crystal	symmetry	system	method	bulk modulus [GPa]	expt.
Li5Mg3MoO8F	R3	-	DFT-r2SCAN	104	-
boric oxide (B₂O₃)	Cmcm, orthorhombic	non-spin-polarized	r2SCAN+rVV10	60	B2O3 (Cmc21): bulk modulus 169.9 GPa (XRD equation of state)
GdPtSn	F4̄3m, cubic	-	DFT-r2SCAN	99	-
lanthanum aluminum germanide (LaAlGe)	I4₁md, tetragonal	-	DFT-r2SCAN	76	-
Pt5Sn	Cmmm	-	DFT-PBE	213	-
Ni₃Be₄B₃	P6₃mc, hexagonal	-	DFT-PBE	192	-
lithium ytterbium oxide (LiYbO₂)	I4₁/amd, tetragonal	-	DFT-r2SCAN	106	-
DyPtIn	P-62m	-	DFT-PBE	101	-